Simulation summary

- GeSi7 (C2/m), P substituting for Ge, 1 in 6: r²SCAN (remark: doubtful: the k-mesh, or the interpolation on it, may be too coarse) lattice parameter along the a axis 6.667 Å, b lattice parameter 3.859 Å, c lattice constant 25.34 Å
- β-indium monoselenide (P63/mmc, No. 194), Sn_Se, substituted fraction x = 1/16: r2SCAN+D3(BJ) lattice parameter along the a axis 4.005 Å, c lattice constant 17.36 Å, doped-site bond distance d_avg, averaged over the 3 nearest neighbours 2.969 Å, volume change per atom 1.089 %
- WMo2S3Se3 (P3m1): r2SCAN+D3(BJ) lattice parameter along the a axis 3.233 Å, c lattice constant 19.03 Å
- ferroelectric LiNbO3 (R3c), Bi substituting for Nb, 1 in 8: r²SCAN lattice parameter along the a axis 5.157 Å, c lattice constant 13.94 Å, doped-site bond distance d_avg, averaged over the 6 nearest neighbours 2.093 Å, volume change per atom 1.129 %
- trigonal ordered Ba0.5Sr0.5PtGa (P-3m1, No. 164), K_Ba, substituted fraction x = 1/4: r²SCAN (remark: doubtful: the k-mesh, or the interpolation on it, may be too coarse) lattice parameter along the a axis 4.322 Å, c lattice constant 9.408 Å, doped-site bond distance d_avg, averaged over the 12 nearest neighbours 3.529 Å, volume change per atom 0.606 %
- Ba2SH2 (P-3m1): HSE lattice parameter along the a axis 4.501 Å, c lattice constant 7.322 Å
- NdCuSi (P63/mmc): GGA-PBEsol lattice parameter along the a axis 4.129 Å, c lattice constant 7.923 Å, density 6.695 g/cc, mean nearest-neighbour distance 2.623 Å, shortest interatomic distance 2.384 Å; vs experiment: a = 4.21, c = 7.822 Å (diffraction)
- rhombohedral intermetallic ScNi8Au3 (R3m, No. 160): GGA-PBEsol lattice parameter along the a axis 4.750 Å, c lattice constant 23.15 Å
- ScTiNi (P-62m), V substituting for Ti, 1 in 9: r²SCAN lattice parameter along the a axis 6.285 Å, c lattice constant 4.382 Å, doped-site bond distance d_avg, averaged over the 2 nearest neighbours 2.335 Å, volume change per atom -0.511 %
- trigonal Hg2S5SeZn4 (P3m1, No. 156), Ga_Hg (site 1 of 2), substituted fraction x = 1/6: r²SCAN lattice parameter along the a axis 3.944 Å, c lattice constant 19.63 Å, doped-site bond distance d_avg, averaged over the 4 nearest neighbours 2.303 Å, volume change per atom -0.334 %
- BaCu3O4 (Cmmm), Y substituting for Ba, 1 in 4: r²SCAN lattice parameter along the a axis 5.473 Å, b lattice parameter 10.96 Å, c lattice constant 3.733 Å, doped-site bond distance d_avg, averaged over the 8 nearest neighbours 2.469 Å, volume change per atom -6.286 %
- tetragonal intermetallic MnFeCo2 (P4/mmm, No. 123), Ni_Fe, 25% Ni doping: r²SCAN lattice parameter along the a axis 4.024 Å, c lattice constant 2.840 Å, doped-site bond distance d_avg, averaged over the 8 nearest neighbours 2.459 Å, volume change per atom 0.149 %
- B-tantalum pentoxide: GGA-PBEsol lattice parameter along the a axis 12.84 Å, b lattice parameter 4.872 Å, c lattice constant 5.528 Å, density 8.737 g/cc, mean nearest-neighbour distance 1.899 Å, interaxial angle β in the conventional cell 103.7 deg; vs experiment: a = 12.785, b = 4.854, c = 5.528 Å (X-ray powder diffraction, on the paper's own axes); Ta2O5 (phase not stated): density 8.2 g/cm³ (given as specific gravity)
- orthorhombic intermetallic Mg2La3Au3Sn (Amm2, No. 38), Ag_Mg, substituted fraction x = 1/8: r²SCAN lattice parameter along the a axis 4.350 Å, b lattice parameter 13.26 Å, c lattice constant 7.877 Å, doped-site bond distance d_avg, averaged over the 12 nearest neighbours 3.268 Å, volume change per atom -0.363 %
- tetragonal titanium platinum gallium antimonide Ti2Pt2GaSb (I-42d, No. 122), Nb_Ti, substituted fraction x = 1/8: r²SCAN lattice parameter along the a axis 6.100 Å, c lattice constant 12.17 Å, doped-site bond distance d_avg, averaged over the 10 nearest neighbours 2.896 Å, volume change per atom 0.563 %
- AlB2-type yttrium disilicide, Al_Si, substituted fraction x = 1/24: r²SCAN lattice parameter along the a axis 4.077 Å, c lattice constant 3.995 Å, doped-site bond distance d_avg, averaged over the 3 nearest neighbours 2.390 Å, volume change per atom 0.519 %
- tetragonal tungsten trioxide (P-421m, No. 113): GGA-PBEsol lattice parameter along the a axis 7.599 Å, c lattice constant 3.866 Å
- monoclinic ordered W0.25Mo0.75SeTe (Cm, No. 8): HSE06+D3 lattice parameter along the a axis 13.68 Å, b lattice parameter 3.378 Å, c lattice constant 11.70 Å, density 8.049 g/cc, mean nearest-neighbour distance 2.575 Å, interaxial angle β in the conventional cell 98.18 deg
- orthorhombic yttrium tungsten nitride YWN3 (Cmcm, No. 63): HSE lattice parameter along the a axis 3.423 Å, b lattice parameter 13.15 Å, c lattice constant 6.018 Å, density 7.718 g/cc, mean nearest-neighbour distance 1.947 Å, shortest interatomic distance 1.810 Å
- monoclinic magnesium heptaboride (C2/m, No. 12), Be_Mg (2-fold site), substituted fraction x = 1/8: r²SCAN lattice parameter along the a axis 10.06 Å, b lattice parameter 10.45 Å, c lattice constant 5.951 Å, doped-site bond distance d_avg, averaged over the 2 nearest neighbours 1.928 Å, volume change per atom 0.097 %
- monoclinic strontium scandium telluride SrSc2Te4 (P21/m, No. 11): r²SCAN lattice parameter along the a axis 4.273 Å, b lattice parameter 14.67 Å, c lattice constant 7.292 Å
- trigonal C3Mo4N5Ti4 (P3m1, No. 156), B_N (site 3 of 5), 20% B doping: r²SCAN lattice parameter along the a axis 2.956 Å, c lattice constant 21.91 Å, doped-site bond distance d_avg, averaged over the 6 nearest neighbours 2.243 Å, volume change per atom 2.557 %
- tetragonal intermetallic Mg4Au5Cu (P4/mmm, No. 123): r²SCAN (remark: doubtful: the k-mesh, or the interpolation on it, may be too coarse) lattice parameter along the a axis 3.247 Å, c lattice constant 15.97 Å
- orthorhombic CMn2SiZr (Cmcm, No. 63), Fe_Mn, substituted fraction x = 1/12: GGA-PBEsol lattice parameter along the a axis 3.503 Å, b lattice parameter 10.28 Å, c lattice constant 6.778 Å, mean distance between the dopant and the closest atom 1.762 Å, volume change per atom -0.292 %